Computed values

Compound & Symmetry & Case & Theory & Remark & Result & experimental value \\
\hline
AuCu3-type YSn$_{3}$(111) surface & - & 13.4 Å film & PET-OMAD-S (machine-learned potential) & - & γ$_{surf}$ 0.48 J m⁻² & - \\
BN & P-6m2 & Sn substituting for B (site 1 of 2), 1 in 18 & PET-OMat-S (machine-learned potential) & doubtful: it includes the strain energy of another functional's geometry & substitution energy 6.08 eV & - \\
wurtzite AlN & P6$_{3}$mc & - & GGA-PBE & - & a-axis lattice constant 3.136 angstrom; cell length c 5.028 angstrom; calculated density 3.179 g/cm^3; nearest-neighbor distance averaged over all atoms 1.906 angstrom; shortest interatomic distance 1.906 angstrom & a = 3.11, c = 4.975 Å (hcp), density = 3.26 g/cm³ (point group 6mm) \\
TaWSSe$_{3}$ & P3m1 & neutral interstitial O atom (O$_\text{i}$), 24-atom cell & LDA & doubtful: the average over energy may be far from the value at the Fermi level itself, and can even change the other way & average DOS within approximately ±0.4 eV of the Fermi level 0.247 states/eV per atom & - \\
Al2NP & P3m1 & (11-20) surface, 6.9 Å film & MACE-MPA-0 (machine-learned potential) & - & γ$_{surf}$ 0.61 J m⁻² & - \\
Ba$_{2}$SO & P4/mmm & - & PBE+D3(BJ) & doubtful: the cell and its end members may not have kept one structure & BaO–BaS mixing energy (Fm-3m endmembers as reference) 200.5 meV atom⁻¹ & - \\
NiTi$_{2}$(111) surface & Fm-3m & 10.1 Å film & GGA-PBE & - & nearest-neighbor distance averaged over all atoms 2.516 angstrom; slab thickness between the outermost nuclei 8.320 angstrom; shortest interatomic distance 2.507 angstrom & - \\
HfZr3O8 & I-42m & neutral O vacancy (next to 2 Zr), 24-atom cell, from the pure elements & GGA-PBE & - & defect formation enthalpy ΔH$_{f}$ 5.81 eV & - \\
TaNb$_{3}$AsP$_{3}$ & Cm & - & PET-OMat-S (machine-learned potential) & - & V/N 16.5 A^3/atom & - \\
rock-salt RbBr & Fm-3m & neutral interstitial Li atom (Li$_\text{i}$), 32-atom cell & rSCAN & doubtful: the moment doesn't fit the electron count, so bands are partly filled on this k-mesh & calculated largest eigenvalue gap in the neighborhood of the Fermi level 4.676 eV; calculated energy of the lowest unoccupied state relative to the highest occupied state 0.000 eV & undoped RbBr (Fm-3m): band gap = 7.7 eV (single crystal) \\
Bi2SSeTe & R3m & free-standing 2D crystal, 1-layer & HSE06@PBE & - & calculated VBM–CBM gap 1.56 eV & - \\
4H-Si & - & - & MEAM (force field) & - & V/N 20.1 A^3/atom & Si (Fd-3m): volume = 20.02 Å³/atom (298 K, diffraction) \\
LuYO$_{3}$(11-20) surface & P3m1 & 5.4 Å film & GGA-PBE & - & conduction band minimum below the vacuum level 1.71 eV & - \\
HfTiO$_{4}$(010) surface & Pc & 10.0 Å film & GGA-PBE & - & conduction band minimum below the vacuum level 4.20 eV & - \\
fergusonite YNbO4 & C2/c & - & SevenNet-0 (machine-learned potential) & - & ΔE$_{f}$ -3.13 eV atom⁻¹ & - \\
PtSSe & - & two-dimensional structure & GGA-PBEsol & doubtful & conduction band minimum below the vacuum level 4.81 eV & - \\
MnVO4 & Cmmm & Pt substituting for Mn, 1 in 4 & RPBE & doubtful & net spin magnetization integrated over the cell 11.39 μ_B & - \\
Sc$_{4}$InN$_{5}$ & R-3m & neutral N vacancy (VN) (site 2 of 3), 30-atom cell, from the pure elements & PET-OMat-S (machine-learned potential) & - & defect formation enthalpy ΔH$_{f}$ 3.63 eV & - \\
IrPtSi2 & Pmc21 & (010) surface, 18.1 Å film & PET-OMat-S (machine-learned potential) & - & γ$_{surf}$ 2.05 J m⁻² & - \\
Au2In3Sn & R3m & neutral Au-on-In antisite (site 1 of 3), 24-atom cell, from the pure elements & SevenNet-l3i5 (machine-learned potential) & - & defect formation enthalpy ΔH$_{f}$ 0.18 eV & - \\
PtSn & - & (10-10) film, about 7 Å thick, with Pb for the outermost Sn & GGA-PBEsol & - & average DOS within approximately ±0.2 eV of the Fermi level 0.441 states/eV per atom & - \\
NbWO4 & I-4m2 & (100) surface, 4.0 Å film & RPBE & - & work function Φ 3.60 eV & - \\
TiMo$_{3}$C$_{4}$ & P-6m2 & - & GGA-PBEsol & - & ΔE$_{f}$ -0.11 eV atom⁻¹ & - \\
As$_{2}$Se$_{3}$ & P2$_{1}$/c & two-dimensional structure, 2 layers & PBE+D3(BJ) & - & valence band maximum below the vacuum level 5.08 eV & - \\